According to r2SCAN+U, norrishite (KLiMn2Si4O12) has a maximum on-site magnetic moment of 3.26 Bohr magnetons, a μ_0M_s of 0.00 T and an energy of the lowest non-ferromagnetic order relative to the ferromagnetic state of -60 meV per magnetic atom.
According to r²SCAN, ScMnSn2 (Pbam, orthorhombic) has a net spin moment of 0.83 Bohr magnetons per atom.
At the r2SCAN+U level, Cs2VP4O13 (I4mm, tetragonal) shows a heat of formation of -2.47 eV/atom.
At the r2SCAN+rVV10 level, TbTe (Fm-3m, cubic) (remark: 4f moments left out) shows a net spin moment of 0.00 Bohr magnetons per atom.
According to r2SCAN+rVV10, Ge3P4 (P-43m, cubic) has a net spin moment of 0.00 Bohr magnetons per atom.
At the r²SCAN level, YCo3GeB (P6/mmm, hexagonal) shows a shear modulus of elasticity of 109 GPa and an E of 272 GPa.
According to r2SCAN+rVV10, BaSn3S4 (P2_1/m, monoclinic) has a theoretical density of 4.94 g/cm³, an energy relative to the most stable decomposition products of 64 meV atom⁻¹ and an E_coh of 4.06 eV/atom.
According to r²SCAN, CoMnN2 (R-3m, rhombohedral) has a theoretical density of 6.99 g/cm³, an energy relative to the most stable decomposition products of 143 meV atom⁻¹, an E_coh of 4.54 eV/atom and an electronic density of states at the Fermi level N(EF) of 0.35 per eV per atom.
At the r2SCAN+rVV10 level, Ag3PSe4 (Pmn2_1, orthorhombic) shows a net spin moment of 0.00 Bohr magnetons per atom.
According to r²SCAN, Be2Ge2As3P (30-1) (C2, monoclinic) has an E_surf of 1.00 J m⁻².
According to r²SCAN, the (21-32) surface of ThFe4Co (P-6m2) has an E_surf of 2.09 J m⁻².
At the r²SCAN level, the (10-10) surface of Mg3BN3 (P63/mmc) shows an IP of 3.78 eV.
According to r²SCAN, Ti6ON5 (C2/m, monoclinic) has a net spin moment of 0.00 Bohr magnetons per atom.
At the r²SCAN level, Na10O3Cl4 (I4/mmm, tetragonal) shows a net spin moment of 0.00 Bohr magnetons per atom.
At the r2SCAN+rVV10 level, Cd5TeSe4 (P3m1, trigonal) shows a heat of formation of -0.67 eV/atom.
Experiment gives CaTe (Fm-3m) an optical gap of 4.1 eV. At the HSE06 level, rock-salt CaTe shows a calculated minimum direct energy gap of 3.53 eV and a calculated electronic band gap Eg with SOC included of 2.03 eV.